When TiWN$_{2}$ (P3m1) is calculated with LAK (remark: doubtful: it includes the strain energy of another functional's geometry), the ΔE$_{f}$ is -0.80 eV per atom.
We ran GGA-PBEsol on LiBiV$_{2}$O$_{7}$ (C2) and found that its ΔE$_{f}$ is -2.16 eV per atom.
We ran GGA-PBE on NiPtAgAl (P4mm) and found that its ΔE$_{f}$ is -0.25 eV per atom.
We ran GGA-PBE on VTi$_{3}$Si$_{2}$Ge$_{2}$ (Pmmm) and found that its ΔE$_{f}$ is -0.40 eV per atom.
When BaMnCoAs2 (I-4m2) is calculated with r²SCAN (remark: doubtful: it includes the strain energy of another functional's geometry), the ΔE$_{f}$ is -0.68 eV per atom.
When RbYCrO$_{4}$ (P4/nmm) is calculated with PBE+U, the ΔE$_{f}$ is -2.67 eV per atom.
We ran PET-MAD-S 1.6 (machine-learned potential) on ScAl3N4 (P-43m) and found that its ΔE$_{f}$ is -1.61 eV per atom.
When trigonal ordered ReS1.5Te0.5 (P3m1, #156) is calculated with GGA-PBE (remark: doubtful: it includes the strain energy of another functional's geometry), the ΔE$_{f}$ is -0.14 eV per atom.
When Pb$_{2}$HfSnO$_{6}$ (Pmm2) is calculated with GGA-PBE (remark: doubtful: it includes the strain energy of another functional's geometry), the ΔE$_{f}$ is -1.93 eV per atom.
When ordered Na$_{0.5}$Li$_{0.5}$NbO$_{3}$ (R3) is calculated with GGA-PBE (remark: doubtful: it includes the strain energy of another functional's geometry), the ΔE$_{f}$ is -2.43 eV per atom.
We ran GGA-PBE on Ge$_{2}$Sn$_{5}$C (Pm) and found that its ΔE$_{f}$ is 0.39 eV per atom.
When CoFe (Cmmm) is calculated with AM05 (remark: doubtful: it includes the strain energy of another functional's geometry), the ΔE$_{f}$ is 0.02 eV per atom.
When CsTlP$_{2}$S$_{6}$ (Imm2) is calculated with PET-OMat-S+D3(BJ) (machine-learned potential), the ΔE$_{f}$ is -0.62 eV per atom.
When Tl5InBi6 (I4/mmm) is calculated with GGA-PBEsol, the ΔE$_{f}$ is 0.04 eV per atom.
When SiSI$_{2}$ (C2/m) is calculated with GGA-PBE (remark: doubtful: it includes the strain energy of another functional's geometry), the ΔE$_{f}$ is -0.03 eV per atom.
We ran SevenNet-0 (machine-learned potential) on Co$_{2}$ZrSi$_{6}$ (I4/mmm) and found that its ΔE$_{f}$ is -0.42 eV per atom.
We ran PBE+rVV10L on a two-dimensional structure of Bi$_{2}$Te$_{2}$S (remark: doubtful: it includes the strain energy of another functional's geometry) and found that its ΔE$_{f}$ is -0.26 eV per atom.
We ran revPBE on MgAu$_{2}$C$_{2}$ (P$\bar{3}$m1) and found that its ΔE$_{f}$ is 1.19 eV per atom.
In the lab, LaSb2 (Cmce) shows a formation enthalpy of -276 kJ/mol (300 K, direct-reaction isoperibol calorimetry). We ran GGA-PBEsol on LaSb2 (Cmce) and found that its ΔE$_{f}$ is -0.90 eV per atom.
When InFe$_{3}$O$_{6}$ (R3) is calculated with LDA (remark: doubtful: it includes the strain energy of another functional's geometry), the ΔE$_{f}$ is -1.69 eV per atom.
When TmEu$_{2}$Fe$_{6}$Sn$_{5}$ (Immm) is calculated with PBE+U, the ΔE$_{f}$ is -0.16 eV per atom.
When VFeF$_{6}$ (P4$_{2}$/mcm) is calculated with PBE+U, the ΔE$_{f}$ is -2.79 eV per atom.
We ran GGA-PBEsol on Li2BiSbO6 (R3) and found that its ΔE$_{f}$ is -1.53 eV per atom.
When In4GaAlN6 (P3m1) is calculated with LDA (remark: doubtful: it includes the strain energy of another functional's geometry), the ΔE$_{f}$ is -0.61 eV per atom.
We ran GGA-PBE on RuNiAl$_{4}$ (R$\bar{3}$m) and found that its ΔE$_{f}$ is -0.37 eV per atom.
We ran PET-MAD-S 1.6 (machine-learned potential) on Au$_{2}$CuSn$_{3}$ (C2/m) and found that its ΔE$_{f}$ is -0.08 eV per atom.
We ran PBE+D2 on ordered InSe$_{0.75}$S$_{0.25}$ (P3m1) (remark: doubtful: it includes the strain energy of another functional's geometry) and found that its ΔE$_{f}$ is -0.32 eV per atom.
When Pb2ZrTiO6 (P4/mmm) is calculated with GGA-PBEsol, the ΔE$_{f}$ is -2.45 eV per atom.
When VNiSi4 (R-3m) is calculated with GGA-PBEsol, the ΔE$_{f}$ is -0.30 eV per atom.
Experimentally, SiO2 (P41212) has a formation enthalpy of -909.5 kJ/mol (α-cristobalite, 298 K). We ran GGA-PBE on alpha-cristobalite SiO2 (P41212) and found that its ΔE$_{f}$ is -2.71 eV per atom.
We ran SevenNet-0 (machine-learned potential) on BaMn$_{2}$P$_{2}$ (I4/mmm) and found that its ΔE$_{f}$ is -0.82 eV per atom.
We ran LDA on ordered AlSb$_{0.5}$As$_{0.5}$ (F$\bar{4}$3m) (remark: doubtful: it includes the strain energy of another functional's geometry) and found that its ΔE$_{f}$ is -0.29 eV per atom.